First-principles data

| compound | symmetry | case | measured | functional | remark | result |
|---|---|---|---|---|---|---|
| NBrCl | P-1 | +0.8% biaxial strain in the (100) plane | - | rVV10 | - | calculated electronic band gap 1.45 eV |
| Ba-La-Pt-Zn compound BaLaPt2Zn2 | P-3m1, no. 164 | - | - | PBEsol | - | formation enthalpy -0.73 eV atom⁻¹ |
| Ge4MgO9 | C2, no. 5 | - | - | PBEsol | - | formation enthalpy -1.80 eV atom⁻¹ |
| β-Ga2Se3 | Cc | +4.5% biaxial strain in the (010) plane | unstrained Ga2Se3 (Cc): volume = 24.56 Å³/atom (diffraction) | PBEsol+D3 | - | volume 25.7 Å³ per atom |
| ZrSiN2O | Cc | - | - | SCAN0 | - | calculated electronic band gap 5.70 eV |
| Ti2Pt | I4/mmm | - | - | r2SCAN+rVV10 | - | density of states within about 0.2 eV of the Fermi energy 0.536 states/eV per atom; average band velocity magnitude at EF 5.249 10⁵ m/s |
| Na2AcYTeS3 | Pm | - | - | PBEsol | doubtful | mh* (harmonic average over directions) 0.536 m₀ |
| KRb2Cu3As2 (potassium rubidium copper arsenide) | R-3m, no. 166 | - | - | PBEsol | - | mh* (harmonic average over directions) 1.015 m₀; Voigt–Reuss–Hill shear modulus 8.79 GPa; VRH Young's modulus 23.60 GPa; elastic modulus C11 40.30 GPa; elastic modulus C12 12.74 GPa; elastic modulus C13 18.16 GPa |
| TlBiCl6 (thallium bismuth chloride) | P312, no. 149 | - | - | SevenNet-0+D3(BJ) (machine-learned potential) | - | elastic modulus C44 2.80 GPa; ν (Hill average) 0.316 |
| CsCl-type AlRu | - | -3.6% uniaxial deformation along [001] | - | PET-OMAD-S (machine-learned potential) | - | total energy per atom referenced to zero strain 11.22 meV atom⁻¹; uniaxial stress σ (positive in tension) -7.934 GPa |
| MoCl3 (molybdenum chloride) | R-3c, no. 167 | - | - | r2SCAN | not the ground state; doubtful: two programs disagree under PBEsol | calculated electronic band gap 1.30 eV |
| In | Cmcm, no. 63 | - | - | HSE06 | - | density of states within about 0.2 eV of the Fermi energy 0.403 states/eV per atom |